DFT results

1. BaHfInGe2 (Cmmm): PET-OMAD-S (machine-learned potential) (remark: without LO-TO splitting) highest Γ-point phonon frequency 239 cm⁻¹
2. monoclinic Sb$_{6}$Al$_{2}$N$_{7}$P (#8): PBE density of states within about 0.4 eV of the Fermi energy 0.256 states/eV per atom
3. KI (Fm-3m): GW (G0W0@PBE) calculated min. direct gap 6.269 eV [measured: band gap 6.2 eV (B1 (NaCl-type))]
4. rhombohedral Zn$_{3}$Mg$_{4}$O$_{7}$ (#166), +1.5% [0001] uniaxial strain: PBEsol volume 9.6 A^3/atom
5. cubic InLi (#221): PBE (remark: doubtful) density of states within about 0.2 eV of the Fermi energy 0.310 states/eV per atom
6. TlCoRhF6 (P42nm): PBE+U calculated band gap on the k-point mesh, which may exceed the true gap (0 if below 0.1 eV) 0.99 eV
7. monoclinic BNO$_{4}$ (#4), under an applied pressure of 15 GPa: HSE06@PBE calculated min. direct gap 8.552 eV
8. Fe3NiSi (P213), +1.2% biaxial strain in the (001) plane: SevenNet-l3i5 (machine-learned potential) strain energy 2.287 meV atom⁻¹, ⟨σ$_{∥}$⟩ (tension positive) 2.668 GPa
9. cubic LiNaSiH$_{6}$ (#216): PET-OMAD-S (machine-learned potential) (remark: without LO-TO splitting) highest Γ-point phonon frequency 1865 cm⁻¹
10. MgGeAs2 (I-42d): vdW-DF bulk modulus 44 GPa
11. hexagonal ordered ZnS$_{0.5}$Se$_{0.5}$ (#186): PET-MAD-S 1.6 (machine-learned potential) E$_{form}$ -0.93 eV/atom
12. tetragonal PbLiN (#131): PBE (remark: without LO-TO splitting) highest Γ-point phonon frequency 721 cm⁻¹
13. trigonal Ge$_{2}$Ga$_{2}$Te$_{5}$ (#164), biaxial ε$_{∥}$ = -1.5%, (0001) plane: rev-vdW-DF2 volume 26.8 A^3/atom
14. hexagonal Pd$_{6}$Ge$_{2}$Si (#174), (0001) in-plane biaxial strain of -3.6%, no out-of-plane cell relaxation: PET-MAD-S 1.6 (machine-learned potential) strain energy 47.16 meV atom⁻¹, ⟨σ$_{∥}$⟩ (tension positive) -15.53 GPa
15. cubic Pd$_{7}$Li (#225): LDA E$_{form}$ -0.17 eV/atom
16. orthorhombic WHfO$_{5}$ (#31): PBE volume 14.6 A^3/atom
17. orthorhombic ordered Hf$_{0.5}$Ti$_{0.5}$GeSi (#22), biaxial ε$_{∥}$ = -2.4%, (001) plane: PBEsol calculated E$_{g}$ 0.00 eV
18. trigonal Nb$_{2}$Si$_{3}$C$_{3}$Sn$_{2}$ (#156): rev-vdW-DF2 E$_{form}$ 0.40 eV/atom
19. hexagonal SnZnSc$_{2}$O$_{6}$ (#187), with the lattice vectors of Sc$_{2}$CdSnO$_{6}$: PBEsol calculated min. direct gap 0.207 eV
20. monoclinic SnC$_{2}$O$_{6}$ (#5): HSE06@PBE calculated min. direct gap 5.199 eV
21. HfZrO4 (P21): PBE0@PBE calculated E$_{g}$ 6.42 eV
22. rhombohedral ordered GeSe$_{0.5}$Te$_{0.5}$ (#166): PBEsol a 4.053 Å, c-axis lattice parameter 19.78 Å, ρ 6.230 g cm⁻³, mean NN distance 2.832 Å
23. orthorhombic Bi$_{2}$LaBa$_{3}$ (#71): PBEsol bulk modulus 28 GPa
24. Ta3NbO10 (Pm), +2.4% biaxial strain in the (001) plane: PBE (remark: doubtful) hole effective mass (harmonic mean over directions) 5.046 m_0
25. hexagonal manganese diboride (#191), biaxial ε$_{∥}$ = -1.2%, (11$\bar{2}$0) plane: PBE (remark: not the ground state) calculated E$_{g}$ 0.00 eV [measured: unstrained MnB2 (P6/mmm): band gap 0 eV (a metal, no gap)]
26. tetragonal ZrGeTe (#129): PET-OMat-S+D3(BJ) (machine-learned potential) volume 21.0 A^3/atom [measured: volume 21.42 Å³/atom (diffraction)]
27. Sr2HfZrO6 (P4/mmm): PBE calculated min. direct gap 3.799 eV
28. Ti2ZrMoSi4 (Pmm2): PET-OMat-S (machine-learned potential) (remark: without LO-TO splitting) highest Γ-point phonon frequency 388 cm⁻¹
29. KLaTiO4 (P4/nmm), -1% biaxial strain in the (001) plane: PBEsol calculated min. direct gap 2.550 eV [measured: unstrained KLaTiO4 (P4/nmm): band gap 4.09 eV (powder)]
30. orthorhombic ordered Mg$_{0.25}$Zn$_{0.75}$O (#25), biaxial ε$_{∥}$ = -1.5%, (001) plane: rigid-ion Morse (force field) strain energy 1.336 meV atom⁻¹, ⟨σ$_{∥}$⟩ (tension positive) -1.264 GPa
31. LaCu2 (P6/mmm): PBEsol frequency of the lowest Γ-point optical mode (negative values denote imaginary frequencies) 122.4 cm⁻¹
32. FeMnPtNi (Pmmm): PBEsol magnetic moment 0.00 Bohr magnetons per atom